Computed values

Within r2SCAN, MgCa2F6 (P-31m) (-3% uniaxial strain along [0001]) (remark: without LO-TO splitting) is found to have a highest-frequency Γ mode without LO–TO splitting of 441 cm⁻¹.
Within r2SCAN, YLuSi2O7 (C2) (remark: without LO-TO splitting) is found to have a highest-frequency Γ mode without LO–TO splitting of 1088 cm⁻¹.
SrBi2O6 (P-31m) was studied in PET-OMAD-S (machine-learned potential) (remark: without LO-TO splitting), where its highest-frequency Γ mode without LO–TO splitting equals 552 cm⁻¹.
Rh3Hg2Sb (P-3m1) was studied in SevenNet-l3i5 (machine-learned potential) (remark: without LO-TO splitting), where its highest-frequency Γ mode without LO–TO splitting equals 161 cm⁻¹.
2H-YCuO2 (P6_3/mmc) (under +2.4% shear between [11-20] and [1-100]) was studied in PBEsol (remark: without LO-TO splitting), where its highest-frequency Γ mode without LO–TO splitting equals 730 cm⁻¹.
HfZrO4 (Pmmn) (+0.75% shear strain between [010] and [100]) was studied in PBEsol (remark: without LO-TO splitting), where its highest-frequency Γ mode without LO–TO splitting equals 657 cm⁻¹.
Within rVV10, dehydroxylated pyrophyllite (Al2Si4O11) (P-1) ((001) plane strained biaxially by +2.25%) (remark: without LO-TO splitting) is found to have a highest-frequency Γ mode without LO–TO splitting of 1033 cm⁻¹.
Within rigid-ion Morse (force field), GeTiO4 (Cmmm) (remark: without LO-TO splitting) is found to have a highest-frequency Γ mode without LO–TO splitting of 929 cm⁻¹.
ScInAuAl (Pmmm) (cell parameters taken from ScInGaAl) was studied in PBEsol (remark: without LO-TO splitting), where its highest-frequency Γ mode without LO–TO splitting equals 286 cm⁻¹.
Within r2SCAN, FrCs2I2Br (Cm) (remark: without LO-TO splitting) is found to have a highest-frequency Γ mode without LO–TO splitting of 80 cm⁻¹.
HfPdZn2 (F-43m) was studied in HSE12 (remark: without LO-TO splitting), where its highest-frequency Γ mode without LO–TO splitting equals 184 cm⁻¹.
PdPtBr6 (R-3) was studied in r2SCAN (remark: without LO-TO splitting), where its highest-frequency Γ mode without LO–TO splitting equals 201 cm⁻¹.
Within PET-OMAD-S+D3(BJ) (machine-learned potential), Hf2SnSSe5 (P3m1) (+0.8% uniaxial strain along [11-20]) (remark: without LO-TO splitting) is found to have a highest-frequency Γ mode without LO–TO splitting of 292 cm⁻¹.
Within HSE06, chalcopyrite CdSiAs2 ((100) plane strained biaxially by +1%) (remark: without LO-TO splitting) is found to have a highest-frequency Γ mode without LO–TO splitting of 390 cm⁻¹.
HfIrCu (Cmcm) ((010) biaxial strain, ε∥ = +1.6%, ε⊥ = 0) was studied in PBEsol (remark: without LO-TO splitting), where its highest-frequency Γ mode without LO–TO splitting equals 219 cm⁻¹.
Within PBEsol, ZnLuNO (Pmma) (remark: without LO-TO splitting) is found to have a highest-frequency Γ mode without LO–TO splitting of 543 cm⁻¹.
HfTi3N4 (Pmmm) was studied in PBEsol (remark: without LO-TO splitting), where its highest-frequency Γ mode without LO–TO splitting equals 613 cm⁻¹.
Within MACE-MPA-0 (machine-learned potential), Sr2FeCuO6 (R-3) (remark: doubtful; without LO-TO splitting) is found to have a highest-frequency Γ mode without LO–TO splitting of 430 cm⁻¹.
When unstrained Si3N4 (beta, P63/m) is measured, the highest zone-centre phonon is 1045 cm⁻¹ (ceramic, 300 K, micro-Raman). gamma-Si3N4 (Fd-3m) (+3.6% shear strain between [001] and [110]) was studied in r2SCAN (remark: without LO-TO splitting), where its highest-frequency Γ mode without LO–TO splitting equals 986 cm⁻¹.
InGaB2Sb4 (Amm2) was studied in r2SCAN (remark: without LO-TO splitting), where its highest-frequency Γ mode without LO–TO splitting equals 514 cm⁻¹.
Within PET-MAD-S 1.6+D3(BJ) (machine-learned potential), Zn6Te5S (Cm) (remark: without LO-TO splitting) is found to have a highest-frequency Γ mode without LO–TO splitting of 286 cm⁻¹.
HfTaW2Si2 (Fmm2) was studied in MACE-MPA-0 (machine-learned potential) (remark: without LO-TO splitting), where its highest-frequency Γ mode without LO–TO splitting equals 316 cm⁻¹.
Within PET-OMat-S (machine-learned potential), HfAuAl (P-62m) (remark: without LO-TO splitting) is found to have a highest-frequency Γ mode without LO–TO splitting of 320 cm⁻¹.
Y3AsTe2 (P-3m1) ((0001) plane strained biaxially by +0.75%) was studied in PBEsol (remark: without LO-TO splitting), where its highest-frequency Γ mode without LO–TO splitting equals 210 cm⁻¹.